Within PBEsol, V3Mn4Ga (space group Pmmm) (remark: without LO-TO splitting) is found to have a highest optical phonon frequency at Γ of 346 cm^-1.
Within optB88-vdW, C14 TiCr2 (space group P6_3/mmc) is found to have a density of states within about 0.4 eV of the Fermi energy of 0.830 states/eV per atom.
ZrPdAuIn (space group F-43m) was studied in PBEsol+DMFT, where its long-time d-shell moment in the paramagnet (maximum over sites) equals 0.000 Bohr magnetons, its largest unscreened (instantaneous) d-shell local moment equals 0.716 Bohr magnetons and its quasiparticle mass enhancement equals 1.006.
ordered Hf0.25Ti0.25Zr0.5S2 (space group C2) was studied in r2SCAN+D3(BJ), where its unit-cell parameter a equals 11.62 Å, its b equals 7.195 Å, its length of lattice vector c equals 6.224 Å, its mass per unit volume equals 4.247 g/cc, its ⟨d_NN⟩ equals 2.485 Å and its ∠(a, c) of the conventional cell equals 90.01 °.
Nb2Se3 (space group P2_1/m) (+3.6% biaxial strain in the (100) plane) was studied in PBEsol+D3(BJ)-ATM, where its volume per atom equals 19.6 Å³ per atom. Experimentally, unstrained Nb2Se3 (P21/m) has a volume of 20.02 Å³/atom (diffraction).
Within HSE06, Cr3AgO8 (space group C2/m) is found to have a maximum atom-resolved spin moment of 2.750 Bohr magnetons.
Within HSE06, Pb2TiO4 (space group I4/mmm) (at 9 GPa) is found to have a calculated E_g (direct) of 2.623 eV.
MnRu2In3 (space group P4/mmm) was studied in r2SCAN, where its min. optical phonon freq. at Γ (imag. as negative) equals 81.32 cm^-1.